Calculated properties

According to CHGNet 0.3.0 (machine-learned potential), MgZnMo₂O₈ (space group P2) has an average volume per atom of 11.4 Å³/atom.
Experimentally, TaTe2 (C2/m) at ambient pressure has a volume of 26.32 Å³/atom (diffraction). According to optB88-vdW, TaTe₂ (tantalum(IV) telluride) (space group R3m) (at a pressure of 6 GPa) has an average volume per atom of 25.2 Å³/atom.
In the lab, C3H6NSb (C2/c) at ambient pressure shows a volume of 12.48 Å³/atom (173 K, diffraction). According to rVV10, C3H6NSb (space group C2/c) (at 4 GPa) has an average volume per atom of 9.8 Å³/atom.
At the DFT-PBEsol level, Ba₃Ta₂CrO₉ (space group P3̄m1) (-2% uniaxial strain parallel to [0001]) shows an average volume per atom of 12.9 Å³/atom.
At the rev-vdW-DF2 level, GePBr (space group P6₃mc) shows an average volume per atom of 23.3 Å³/atom.
At the DFT-PBEsol level, Pb₄ZnSe₃Te₂ (space group R3̄m) shows an average volume per atom of 28.0 Å³/atom.
At the DFT (LDA) level, PtAu (space group Pm3̄m) shows an average volume per atom of 15.6 Å³/atom.
According to MACE-MPA-0 (machine-learned potential), AgCdGaTe2Se (space group Cc) (-3% biaxial strain in the (100) plane) has an average volume per atom of 30.2 Å³/atom.
According to DFT-HSE06, BaCuPS₄ (space group I4̄) (under biaxial strain of +4.5% in the (001) plane) has an average volume per atom of 26.8 Å³/atom.
In the lab, unstrained LaCuO2 (R-3m) shows a volume of 18.10 Å³/atom (diffraction). According to r2SCAN+D4, delafossite LaCuO₂ (under biaxial strain of -0.8% in the (101̄0) plane) has an average volume per atom of 17.8 Å³/atom.
According to DFT (LDA), MgHg3Se2Te2 (space group Cmmm) has an average volume per atom of 24.1 Å³/atom.
According to DFT-PBEsol, YC (yttrium monocarbide) (space group Cmcm) has an average volume per atom of 15.6 Å³/atom.
At the PET-OMAD-S (machine-learned potential) level, Ga5Al2As4Bi3 (space group R3m) shows an average volume per atom of 26.4 Å³/atom.
At the PET-OMat-S+D3(BJ) (machine-learned potential) level, BiSe₂ (bismuth diselenide) (space group P1̄) (at a pressure of 1 GPa) shows an average volume per atom of 27.2 Å³/atom.
According to rev-vdW-DF2, SnZnO₂ (space group P2₁/m) (at a pressure of 15 GPa) has an average volume per atom of 12.7 Å³/atom.
According to DFT-HSE06, Ca2SnPbAsP (space group P4mm) (+2% biaxial strain in the (001) plane) has an average volume per atom of 28.2 Å³/atom.